[PBEsol] B2 AlRh: volume = 13.3 Å³/atom
[PBEsol] trigonal TaZr2 (#156): volume = 20.3 Å³/atom
[PBE+D3(BJ)] WMo3S6Se2 (P-6m2), +2.25% uniaxial strain along [11-20]: volume = 18.1 Å³/atom
[r2SCAN] TaPO5 (C2/c), -2.4% biaxial strain in the (100) plane: volume = 12.1 Å³/atom [expt.: unstrained TaPO5 (P21/c): volume 14.08 Å³/atom (diffraction)]
[GFN1-xTB (tight binding)] moissanite-6H (SiC): volume = 11.3 Å³/atom [expt.: volume 10.36 Å³/atom (6-layer polytype, diffraction)]
[PBE] triclinic TiCoLi2O4 (#2): volume = 9.0 Å³/atom
[PBEsol] tetragonal LiSbS2 (#123): volume = 19.4 Å³/atom
[PET-OMAD-S+D3(BJ) (machine-learned potential)] trigonal ordered Hf0.5Zr0.5SSe (#164), under biaxial strain of -2% in the (0001) plane: volume = 20.8 Å³/atom
[PBEsol] orthorhombic TiHfCuSb3 (#25): volume = 20.1 Å³/atom
[PBEsol] MgCuO2 (P-6m2): volume = 10.9 Å³/atom
[MACE-MPA-0 (machine-learned potential)] Si2CO6 (C2), -2.4% uniaxial strain along [010]: volume = 10.6 Å³/atom
[PBE] TiTaSi4 (F222), -1.5% biaxial strain in the (001) plane: volume = 14.1 Å³/atom